First-principles data

InGaAlP₃ (P3m1) by PBEsol -> electron effective mass 0.10 m0
ZnHgTe₂ (R3m), biaxial ε∥ = -1%, (0001) plane by PET-OMAD-S (machine-learned potential) (remark: without LO-TO splitting) -> maximum zone-center phonon frequency (no LO-TO splitting) 175 cm-1
InGa3Se4 (Cm), +1.6% biaxial strain in the (100) plane by r2SCAN+D3(BJ) -> maximum first-shell bond length around gallium 2.583 angstrom, relative change in the (100) interplanar spacing -0.996 %
Ge₃Si₃N₈ (P-6), -2.25% biaxial strain parallel to (0001), zero out-of-plane strain by PBEsol -> electron effective mass 0.39 m0
rocksalt ZnTe by PBE -> cell volume per atom 24 Å³/atom; vs measured: ZnTe (F-43m): volume 28.22 Å³/atom (diffraction)
AuSbS₂ (R-3m) by PBE -> density of states N(E) averaged over approximately EF ± 0.2 eV 0.285 states/eV per atom, mean Fermi speed 6.414 10⁵ m/s
Ca₃NdMn₂O₈ (P4mm) by PBE+U -> cell volume per atom 13 Å³/atom
AgIn₂ (Fm-3m) by AM05 -> density of states N(E) averaged over approximately EF ± 0.2 eV 0.357 states/eV per atom, mean Fermi speed 12.68 10⁵ m/s
GaB₃N₃P (Pmm2), under an applied pressure of 2 GPa by rev-vdW-DF2 -> cell volume per atom 11 Å³/atom
KGeAsCl₂ (P-6m2), under an applied pressure of 3 GPa by PBE -> unit cell dimension a 4.302 angstrom, length of lattice vector c 8.570 angstrom, mass density 3.114 g/cm³, average nearest-neighbor distance ⟨dNN⟩ 2.619 angstrom, minimum distance from As to its nearest neighbors 2.484 angstrom, maximum first-shell bond length around arsenic 2.484 angstrom
SnSi₂ (C2/m), +2% [001] uniaxial strain by GFN1-xTB (tight binding) -> strain energy Es 2.011 meV per atom, uniaxial stress σ (positive in tension) 1.172 GPa
Li₂GaAlO₄ (C2/m), biaxial ε∥ = +3%, (010) plane by PBEsol -> harmonic average of the effective mass of holes over crystal directions 1.125 m0, strain energy Es 13.27 meV per atom, half-trace of the in-plane stress tensor (compression negative) 8.378 GPa
Cd₄SSeTe₂ (Pm), under an applied pressure of 2 GPa by PBE -> unit cell dimension a 6.207 angstrom, lattice parameter b 4.420 angstrom, length of lattice vector c 8.871 angstrom, mass density 5.567 g/cm³, average nearest-neighbor distance ⟨dNN⟩ 2.637 angstrom, minimum distance from Cd to its nearest neighbors 2.543 angstrom
RbI (Fm-3m), on the lattice of KI by GLLB-SC -> calculated Eg 7.4 eV; vs measured: unstrained RbI (rocksalt, Fm-3m): band gap 6.1 eV
Cd₃HgSe₄ (Pm) by r2SCAN (remark: doubtful: it includes the strain energy of another functional's geometry) -> formation enthalpy -0.6 eV/atom
wurtzite GaSb by r2SCAN -> elastic constant C33 123.6 GPa, elastic constant C44 27.88 GPa, νH 0.244, calculated Vickers hardness (empirical relation) 5.028 GPa, longitudinal wave velocity of the polycrystalline aggregate 4.222 km s⁻¹, transverse wave speed cT in a polycrystalline solid 2.457 km s⁻¹; vs measured: GaSb (F-43m): Poisson's ratio 0.248 (isotropic average of measured elastic constants), Knoop hardness 450 kgf/mm² (25 g load, orientation-dependent), longitudinal speed of sound 4.3 km/s, transverse speed of sound 2.52 km/s
Y₂ZrNi₄Si₆ (I4/mmm) by PBE -> cell volume per atom 16 Å³/atom
ZrTiSi4 (Amm2) by CHGNet 0.3.0 (machine-learned potential) -> cell volume per atom 16 Å³/atom
Al₃InP₄ (Amm2), +1.5% [100] uniaxial strain by PBE -> calculated minimum direct band gap 1.572 eV
NbWS₂Se₂, free-standing 2D crystal, biaxial strain ε∥ = -1.5% by r2SCAN+rVV10 -> density of states N(E) averaged over approximately EF ± 0.2 eV 0.520 states/eV per atom
CoAg₂Cu (Pmm2), biaxial ε∥ = +3%, (001) plane by WC -> calculated Eg 0.0 eV
NaSb₂NbO₆ (P4mm) by SevenNet-l3i5 (machine-learned potential) -> lowest optical phonon frequency at Γ (imaginary shown as negative) -155.5 cm-1
MgCdIn₄Te₈ (F-43m) by r2SCAN -> cell volume per atom 33 Å³/atom
TiSiO4 (Cmmm), +0.5% biaxial strain in the (001) plane by PBE -> lowest optical phonon frequency at Γ (imaginary shown as negative) -62.54 cm-1